Calculated properties

rhombohedral Cr$_{4}$S$_{3}$Se$_{3}$ (#146) by HSE06 => magnetic moment 0.00 μB/atom
rhombohedral Cd$_{3}$BiO$_{8}$ (#166) by MACE-MPA-0 (machine-learned potential) => bulk modulus 25 GPa
Pb2SnGeF8 (P4mm) by PET-MAD-S 1.6 (machine-learned potential) (remark: doubtful: it includes the strain energy of another functional's geometry) => formation energy -2.44 eV/atom
MgZn4O5 (Cm), -2% biaxial strain in the (100) plane by AM05 => electron effective mass 0.19 m_e
rock-salt potassium bromide by AM05 => volume 37.1 Å³/atom [lab value: volume 35.94 Å³/atom (diffraction)]
rhombohedral Li$_{3}$Ag$_{3}$Sn$_{2}$ (#160), uniaxial strain ε = -1% along [1$\bar{1}$00] by CHGNet 0.3.0 (machine-learned potential) => volume 18.5 Å³/atom
orthorhombic Au$_{2}$ClI (#38) by revPBE => density of states within about 0.2 eV of the Fermi level 0.142 states/eV per atom
B2 MgY (Pm-3m) by LDA => volume 25.5 Å³/atom [lab value: volume 27.20 Å³/atom (diffraction)]
trigonal GaB$_{5}$N$_{5}$As (#156) by r2SCAN => density of states within about 0.4 eV of the Fermi level 0.277 states/eV per atom
monoclinic HfZrBr$_{4}$Cl$_{4}$ (#3) by PBE+D3(BJ) (remark: doubtful) => electron effective mass 4.52 m_e
orthorhombic SnSi$_{4}$C$_{5}$ (#44), +1% biaxial (001) strain at constant perpendicular cell length by PBEsol => calculated band gap 0.90 eV
Cs6OCl4 (R-3c), -1% biaxial strain in the (0001) plane by PBE => energy relative to the unstrained cell 0.573 meV/atom, mean in-plane stress, positive in tension -0.216 GPa
rhombohedral InAl$_{4}$Sb$_{5}$ (#160), lattice fixed to that of InGa$_{4}$Sb$_{5}$ by PBEsol => hole mass (harmonic mean over directions) 0.170 m_e
tetragonal ZrPCl (#115), at a pressure of 1 GPa by vdW-DF-cx => calculated smallest direct gap 0.661 eV
orthorhombic CoAl$_{2}$ (#63) by MACE-MPA-0 (machine-learned potential) (remark: doubtful: it relaxed to a cell whose proportions differ from the given one's by over 8%) => formation energy -0.37 eV/atom
ZrRuNiSi2 (I-4m2) by revPBE => density of states within about 0.2 eV of the Fermi level 0.493 states/eV per atom